Computed values

compound  space group  case  method  result  lab value
Ca3AuSn2  P4/mmm  -  DFT (r2SCAN)  lattice constant a 3.581 Å; lattice constant c 12.39 Å; density 5.793 g/cm³; mean distance to the nearest neighbour 3.230 Å  -
ordered Cd0.2Zn0.8Se0.8Te0.2  R3m  under an applied pressure of 1.5 GPa  DFT (r2SCAN)  lattice constant a 4.077 Å; lattice constant c 50.76 Å; density 5.572 g/cm³; mean distance to the nearest neighbour 2.477 Å; shortest distance from Te to its first shell of neighbours 2.607 Å; longest distance from Te to its first shell of neighbours 2.723 Å  -
Sc2AsSe  C2/m  -  DFT (r2SCAN)  lattice constant a 5.471 Å; lattice constant b 5.456 Å; lattice constant c 5.460 Å; density 4.968 g/cm³; mean distance to the nearest neighbour 2.728 Å; mean distance from As to its 6 nearest neighbours 2.731 Å  -
rhenium gallium silicide (ReGaSi)  P4/nmm  -  DFT (r2SCAN)  lattice constant a 3.189 Å; lattice constant c 8.025 Å; density 11.56 g/cm³; mean distance to the nearest neighbour 2.566 Å; mean distance from Re to its 14 nearest neighbours 2.791 Å  a = 3.194, c = 8.054 Å (primitive tetragonal, ordered MoSi2-related, single crystal, 300 K, single-crystal X-ray diffraction)
intermetallic Zr2TaRh  Cmmm  -  DFT (r2SCAN)  lattice constant a 4.660 Å; lattice constant b 4.661 Å; lattice constant c 6.972 Å; density 10.23 g/cm³; mean distance to the nearest neighbour 2.879 Å; mean distance from Rh to its 8 nearest neighbours 2.848 Å  -
intermetallic MgYPdAg  F-43m  -  DFT (r2SCAN)  lattice constant a 6.842 Å; density 6.793 g/cm³; mean distance to the nearest neighbour 2.962 Å  -
Ge3C  Imm2  -  DFT (r2SCAN)  lattice constant a 3.637 Å; lattice constant b 11.97 Å; lattice constant c 6.333 Å; density 5.540 g/cm³; mean distance to the nearest neighbour 2.060 Å  -
LiNb3O8  Cm  at 2 GPa  DFT (r2SCAN)  lattice constant a 12.90 Å; lattice constant b 3.824 Å; lattice constant c 6.700 Å; density 4.367 g/cm³; mean distance to the nearest neighbour 1.871 Å; shortest distance from Li to its first shell of neighbours 1.856 Å  -